Simulation summary

When ordered Ge₀.₅Sn₀.₅ (Fm3̄m) is calculated with rSCAN, the cell volume per atom is 23.7 Å³/atom.
We ran WC on ZnMnO₂ (Pmc2₁) (biaxial ε∥ = -3%, (001) plane) (remark: doubtful) and found that its near-Fermi-level density of states (DOS, window half-width ≈ 0.2 eV) is 0.075 states/eV per atom and its spin polarization near the Fermi level is 74.61 %.
We ran PET-OMAD-S (machine-learned potential) on ordered AlP₀.₆As₀.₄ (I4̄m2) and found that its G_Hill is 39.86 GPa, its Young's modulus (Voigt–Reuss–Hill average) is 102.0 GPa, its C11 is 138.6 GPa, its C12 is 33.70 GPa, its C13 is 58.83 GPa and its C33 is 111.5 GPa.
When NbVC₂ (P4/mmm) is calculated with PET-MAD-S 1.6 (machine-learned potential), the cell volume per atom is 10.3 Å³/atom.
When In4AuSb5 (Cm) is calculated with PET-OMat-S (machine-learned potential), the lowest optical phonon frequency at Γ (imaginary shown as negative) is 28.86 cm⁻¹.
When W₂Nb (I4/mmm) (biaxial ε∥ = +1.6%, (001) plane) is calculated with DFT-r2SCAN, the near-Fermi-level density of states (DOS, window half-width ≈ 0.2 eV) is 0.403 states/eV per atom.
When Au₄LaRbO₈ (I4̄) (biaxial ε∥ = -3.6%, (001) plane) is calculated with DFT-PBEsol, the cell volume per atom is 13.7 Å³/atom.
When TiSrO₃ (P4mm) is calculated with MACE-MPA-0 (machine-learned potential), the cell volume per atom is 12.4 Å³/atom. As measured, TiSrO3 (Pm-3m) has a volume of 11.91 Å³/atom (diffraction).